compound; symmetry; lab value; method; remark; result
MgAg2SiSe4; Pmn2_1; -; DFT-HSE06; -; "calculated direct band gap 1.96 eV; calculated band gap including spin-orbit coupling 1.96 eV"
SrLaO2(O2); Cm; -; DFT-HSE06; -; "calculated direct band gap 1.96 eV; calculated band gap including spin-orbit coupling 1.63 eV"
YCrO4; I41/amd; -; DFT-HSE06; -; "calculated direct band gap 2.31 eV; D_calc 4.33 g/cm³"
AgMgGaSe3; C222; -; DFT-HSE06; -; "calculated direct band gap 1.60 eV; D_calc 4.76 g/cm³; E_hull (compound itself excluded from the hull) 24 meV per atom"
hafnium zirconium nitride HfZr2N4; Pnma; -; DFT-HSE06; -; "calculated direct band gap 0.53 eV; calculated band gap including spin-orbit coupling 0.52 eV"
YFe(BO3)2; R-3; -; DFT-HSE06; -; "calculated direct band gap 3.96 eV; D_calc 4.21 g/cm³; E_hull (compound itself excluded from the hull) 19 meV per atom"
orthorhombic potassium niobium oxide; -; density = 4.59 g/cm³ (298 K); DFT-HSE06; -; "calculated direct band gap 4.57 eV; D_calc 4.61 g/cm³; E_hull (compound itself excluded from the hull) -54 meV per atom"
Bi3AsSe3; R3m; -; DFT-HSE06; -; "calculated direct band gap 0.10 eV; calculated band gap including spin-orbit coupling 0.18 eV"
barium indium tin hydride BaInSnH; P3m1; -; DFT-HSE06; -; "calculated direct band gap 0.84 eV; calculated band gap including spin-orbit coupling 0.64 eV; D_calc 5.78 g/cm³; E_hull (compound itself excluded from the hull) -27 meV per atom"
magnesium zinc telluride MgZn4Te5; I-4; -; DFT-HSE06; -; calculated direct band gap 2.50 eV
lithium magnesium zinc nitride Li2MgZnN2; P-4m2; -; DFT-HSE06; -; "calculated direct band gap 2.78 eV; D_calc 3.70 g/cm³; E_hull (compound itself excluded from the hull) 2 meV per atom"
SrBa2TeO6; R-3; -; DFT-HSE06; -; "calculated direct band gap 5.54 eV; D_calc 6.15 g/cm³; E_hull (compound itself excluded from the hull) -42 meV per atom"
PaSbO5; Cmce; -; DFT-HSE06; -; "calculated direct band gap 2.68 eV; calculated band gap including spin-orbit coupling 2.70 eV"
CaAs2P; P-1; -; DFT-HSE06; -; "calculated direct band gap 0.17 eV; calculated band gap including spin-orbit coupling 0.17 eV"
Li3FeCr2O6; C2/m; -; DFT-HSE06; -; calculated direct band gap 2.69 eV
ZrHfSrBaO6; F-43m; -; DFT-HSE06; -; "calculated direct band gap 5.01 eV; D_calc 6.82 g/cm³; E_hull (compound itself excluded from the hull) 25 meV per atom"
pseudowollastonite-type strontium metagermanate; -; "SrGeO3 (cubic perovskite, Pm-3m): smallest direct gap = 3.5 eV; SrGeO3 (triclinic, P-1): density = 4.47 g/cm³ (direct density measurement)"; r²SCAN0; -; "calculated direct band gap 6.54 eV; D_calc 4.39 g/cm³; E_hull (compound itself excluded from the hull) -36 meV per atom"
K2SnP2; Ibam; -; r²SCAN+rVV10; -; calculated direct band gap 1.71 eV
magnesium nickel oxide Mg3NiO4; Pm-3m; -; DFT-HSE06; -; "calculated direct band gap 5.49 eV; D_calc 4.42 g/cm³; E_hull (compound itself excluded from the hull) -5 meV per atom"
dysprosium bismuth oxide Dy3BiO3; C2/m; -; DFT-HSE06; 4f levels left out; calculated direct band gap 1.14 eV
zirconium oxide Zr6O11; Pmm2; -; DFT-HSE06; -; calculated direct band gap 1.67 eV
Zn4TeSe3; I-42m; -; DFT-HSE06; -; "calculated direct band gap 2.29 eV; calculated band gap including spin-orbit coupling 2.10 eV"
CdSb2S4; C2/m; -; DFT-HSE06; -; calculated direct band gap 2.03 eV
sodium palladium sulfide Na2PdS2; Cmc2_1; -; DFT-HSE06; -; "calculated direct band gap 2.58 eV; calculated band gap including spin-orbit coupling 2.03 eV"
Sc3RhO6; R-3; -; DFT-HSE06; -; calculated direct band gap 3.85 eV
barium magnesium tungsten nitride Ba7MgW8N24; P1; -; DFT-HSE06; -; "calculated direct band gap 2.30 eV; calculated band gap including spin-orbit coupling 2.19 eV; D_calc 6.97 g/cm³; E_hull (compound itself excluded from the hull) 127 meV per atom"
spinel zinc gallium oxide; -; -; DFT-HSE06; -; "calculated direct band gap 4.61 eV; calculated band gap including spin-orbit coupling 4.40 eV"
strontium telluride SrTe2; Pa-3; -; DFT-HSE06; -; "calculated direct band gap 2.55 eV; calculated band gap including spin-orbit coupling 2.37 eV"
MgAg2GeO4; Pc; -; DFT-HSE06; -; "calculated direct band gap 2.29 eV; calculated band gap including spin-orbit coupling 2.11 eV; D_calc 5.59 g/cm³; E_hull (compound itself excluded from the hull) 15 meV per atom"
Tl2Cu2SnTe4; Fmm2; -; DFT-HSE06; -; "calculated direct band gap 0.93 eV; calculated band gap including spin-orbit coupling 0.61 eV"
barium calcium zirconium oxide BaCaZr2O6; Imm2; -; DFT-HSE06; -; calculated direct band gap 5.31 eV
rubidium copper telluride RbCuTe3; P-1; -; DFT-HSE06; -; "calculated direct band gap 0.75 eV; calculated band gap including spin-orbit coupling 0.56 eV"